* defect chalcopyrite Ga$_2$HgSe$_4$: optB88-vdW calculated smallest valence-to-conduction band gap at the same k-point 0.903 eV; vs measured: smallest direct gap = 1.95 eV (thiogallate, 300 K, optical)
* LiSc2BiO6 in R3, -1.5% biaxial strain in the (0001) plane: r2SCAN+rVV10+SOC (remark: doubtful) hole effective mass (harmonic mean over directions) 1.877 m₀
* C4H6N4O3Se2 in P-1: r2SCAN+D3(BJ) ρ 2.492 g/cm3, ⟨d$_{NN}$⟩ 1.259 Å, lattice constant a 5.406 Å, b 8.860 Å, unit cell dimension c 9.449 Å, mean first-shell distance at the Se site 1.781 Å
* α-Sb$_2$Te$_3$: r2SCANh calculated smallest valence-to-conduction band gap at the same k-point 0.497 eV
* Pb$_2$Mn in I4/mcm, #140: optPBE-vdW (remark: not the ground state) total magnetic moment per atom 1.01 μ_B/atom
* AlCuNiMo in P4mm, #99, (100) in-plane biaxial strain of +2%: DFT-r2SCAN calculated band gap 0.00 eV
* K2GeBr4 in I4/mmm: DFT-HSE06 calculated band gap 1.68 eV
* HfTaSe4 in P-3m1, +1.5% biaxial strain in the (0001) plane: rev-vdW-DF2 density of electronic states g(E) within roughly 0.2 eV on either side of the Fermi level 0.430 states/eV per atom, E$_{strain}$ 4.375 meV atom⁻¹, average of the two in-plane principal stresses (tension taken as positive) 2.058 GPa
* MnIr in P4/mmm, #123, (001) in-plane biaxial strain of +1%: DFT-PBEsol density of electronic states g(E) within roughly 0.4 eV on either side of the Fermi level 0.989 states/eV per atom, largest local spin magnetic moment μ$_{spin}$ 2.128 μB, orbital moment of the most magnetic element 0.064 μB, E$_{strain}$ 3.233 meV atom⁻¹, average of the two in-plane principal stresses (tension taken as positive) 3.927 GPa
* CsHTe in P2$_1$/m, #11, P = 2 GPa: DD-r2SCANH calculated smallest valence-to-conduction band gap at the same k-point 2.744 eV
* AlNi$_5$Se$_2$ in I4/mmm, #139, (001) in-plane biaxial strain of +2.25%: DFT (LDA) V/N 13.9 A^3/atom
* HfSeBr$_2$ in R3m, #160: DFT-r2SCAN enthalpy of formation -1.02 eV atom⁻¹
* Ba$_3$O in Cmme, #67: DFT-r2SCAN lattice constant a 6.399 Å, b 20.87 Å, unit cell dimension c 6.697 Å, ρ 3.178 g/cm3, ⟨d$_{NN}$⟩ 3.017 Å
* PdS in P63/mmc: DFT-PBEsol (remark: without LO-TO splitting) highest phonon wavenumber at q = 0 (without LO–TO splitting) 223 cm⁻¹; vs measured: PdS (tetragonal PdS, P42/m): highest zone-centre phonon = 400.1 cm⁻¹ (ceramic, 10 K, Raman scattering)
* C9H5N in P-1, +3% biaxial strain in the (010) plane, other dimensions held: r2SCAN+D3(BJ) m$_e$* 2.41 m₀
* Co2CuIn2 in I4/mmm: vdW-DF-cx+SOC total magnetic moment per atom 0.59 μ_B/atom
* SrSO in Imm2, on the lattice of CaSO: evGW0@r2SCAN calculated smallest valence-to-conduction band gap at the same k-point 3.803 eV
* Sc$_2$CaO$_4$ in Fd-3m, #227: DFT-r2SCAN second-order elastic constant C$_{44}$ 77.18 GPa, ν$_{VRH}$ 0.341, longitudinal acoustic velocity (polycrystalline average) 7.884 km/s, shear sound speed (polycrystalline) 3.876 km/s, Debye temperature from elastic wave velocities 546.8 K
* Ga$_2$CoTa in Cmcm, #63: PET-OMat-S (machine-learned potential) V/N 14.5 A^3/atom
* Fe$_2$Ca$_3$O$_5$Br$_2$ in I4/mmm, #139, at the lattice parameters of Ca$_3$Fe$_2$O$_5$Cl$_2$: DFT-r2SCAN ⟨d$_{NN}$⟩ 2.218 Å, average Br-site bond length (14 nearest neighbors) 3.239 Å
* PbNaSeF in P4/nmm, #129: DFT-PBEsol (remark: doubtful: the cell is unstable against strain in DFT) second-order elastic constant C$_{11}$ 78.03 GPa, second-order elastic constant C$_{12}$ 34.66 GPa, second-order elastic constant C$_{13}$ 34.28 GPa, second-order elastic constant C$_{33}$ 61.69 GPa, second-order elastic constant C$_{44}$ -15.33 GPa, G$_{VRH}$ 11.57 GPa
* CoPtPdNi in P2/m: r2SCAN+rVV10 total magnetic moment per atom 0.87 μ_B/atom
* Sn$_2$SeTe in Cm, #8, uniaxial strain ε = +1% along [100]: rev-vdW-DF2 (remark: doubtful: the gap is so narrow that the bands may be inverted) hole effective mass (harmonic mean over directions) 0.139 m₀
* CuPt$_2$Mo in I4/mmm, #139: DFT-r2SCAN V/N 14.4 A^3/atom
* TiCo$_2$Ce$_2$GeH$_2$ in P4mm, #99: SevenNet-l3i5 (machine-learned potential) (remark: without LO-TO splitting) highest phonon wavenumber at q = 0 (without LO–TO splitting) 824 cm⁻¹
* H$_2$MnO$_2$ in C2/m, #12: LDA+U total magnetic moment per atom 0.00 μ_B/atom
* Mn$_4$Ta$_2$GeSi in P4/mmm, #123: DFT-r2SCAN (remark: doubtful: it relaxed to a cell whose proportions differ from the given one's by over 8%) lowest optical-branch frequency at the BZ center (negative for an imaginary mode) 79.82 cm⁻¹
* ZrCaP$_2$O$_8$ in C2/m, #12: DFT-PBEsol V/N 13.2 A^3/atom
* Ba6NiAg in P-31c: PET-OMat-S (machine-learned potential) V/N 51.5 A^3/atom
* W2Nb2C3 in C2/m: rMS-RPBEl density of electronic states g(E) within roughly 0.2 eV on either side of the Fermi level 0.365 states/eV per atom
* NbTaSc$_2$O$_8$ in Pnc2, #30, P = 16 GPa: DFT-PBEsol hole effective mass (harmonic mean over directions) 0.859 m₀
* Ti$_3$SSe$_3$Te$_2$ in P3m1, #156: r2SCAN+D3(BJ) ρ 5.327 g/cm3, ⟨d$_{NN}$⟩ 2.564 Å, lattice constant a 3.581 Å, unit cell dimension c 18.74 Å, average Ti-site bond length (6 nearest neighbors) 2.600 Å